Calculated properties

zinc-blende ZnSe in F-43m, -3% uniaxial strain along [001] by PBEsol (remark: without LO-TO splitting) -> highest Γ-point phonon frequency 212 cm^-1; vs experimental value: unstrained ZnSe (zinc blende, F-43m): highest zone-centre phonon = 205 cm⁻¹ (powder, 300 K, Raman scattering)
barium hafnium nitride BaHfN<sub>2</sub> in P4/nmm by optB88-vdW -> volume per atom 18.1 Å^3/atom
indium aluminum phosphide In<sub>5</sub>AlP<sub>6</sub> in P3m1 by GFN1-xTB (tight binding) -> volume per atom 25.7 Å^3/atom
BaAs2P in C2/m by ωB97X -> calculated E<sub>g</sub> 5.22 eV
Sc2IrZn in Fm-3m by PBEsol -> formation energy per atom -0.71 eV/atom
C2 Si1 Ti1 in P-4m2, under uniaxial strain of -2% in the [001] direction by r²SCAN -> average strain perpendicular to the loading direction 0.666 %
Y2ZnSb4 in P-4m2 by r²SCAN -> room-temperature resistivity 25.5 micro-ohm cm
YHfIr2Al in I-4m2 by PBEsol -> lowest zone-center optical phonon frequency (negative if imaginary) 90.16 cm^-1
intermetallic Ti<sub>3</sub>Sn in Pm-3n by SCAN+rVV10 -> volume per atom 17.6 Å^3/atom
zirconium titanium silicide ZrTiSi in P-62m by PBEsol -> density of states N(E) averaged over approximately E<sub>F</sub> ± 0.2 eV 0.672 states/eV per atom, Hill shear modulus 88.31 GPa, Young's modulus E in the Hill approximation 220.6 GPa, C<sub>11</sub> 266.2 GPa, C<sub>12</sub> 76.79 GPa, C<sub>13</sub> 108.7 GPa
titanium molybdenum silicide TiMoSi in Ima2 by HSE06 -> longitudinal acoustic velocity (polycrystalline average) 7.477 km/s, transverse sound velocity v<sub>t</sub> of the polycrystalline aggregate 4.217 km/s, Debye temperature derived from elastic moduli 571.1 K
niobium carbide Nb<sub>2</sub>C in P-3m1, under uniaxial strain of -2.4% in the [0001] direction by rSCAN -> density of states N(E) averaged over approximately E<sub>F</sub> ± 0.2 eV 0.402 states/eV per atom, average Fermi velocity 3.329 10⁵ m/s, energy relative to the unstrained structure 10.46 meV per atom, σ<sub>uniaxial</sub> (tensile > 0) -9.827 GPa
Al1 As1 Ga1 In2 N3 in Cm by r²SCAN -> lowest zone-center optical phonon frequency (negative if imaginary) 58.33 cm^-1
intermetallic Sr<sub>2</sub>PdCu in R3m by CHGNet 0.3.0 (machine-learned potential) -> lowest zone-center optical phonon frequency (negative if imaginary) 50.53 cm^-1
magnesium zirconium oxide MgZr<sub>2</sub>O<sub>5</sub> in Cmcm by SevenNet-0+D3(BJ) (machine-learned potential) -> formation energy per atom -3.22 eV/atom
Al3 Ni2 Pd1 Rh3 Zn3 in Imm2 by AM05 -> density of states N(E) averaged over approximately E<sub>F</sub> ± 0.4 eV 0.400 states/eV per atom